Calculations on the (100) face of AlGa2As3 (I-4m2) (10.2 Å thin film) with HSEsol yield a calculated smallest direct gap of 1.861 eV.
Calculations on hcp Mg (P63/mmc) with DFT (r2SCAN) yield a volume of 22.6 Å³/atom. Experimentally, it has a volume of 23.79 Å³/atom (diffraction).
Calculations on the (010) face of AlGa2As2Sb (Cm) (6.3 Å thin film) with DFT (PBE) yield a calculated band gap of 0.24 eV.
With PET-OMat-S+D3(BJ) (machine-learned potential), we obtain for a neutral missing W atom in MoWSSe3 (P3m1) (relative to the pure elements, supercell of 24 atoms) a defect formation energy of 4.46 eV.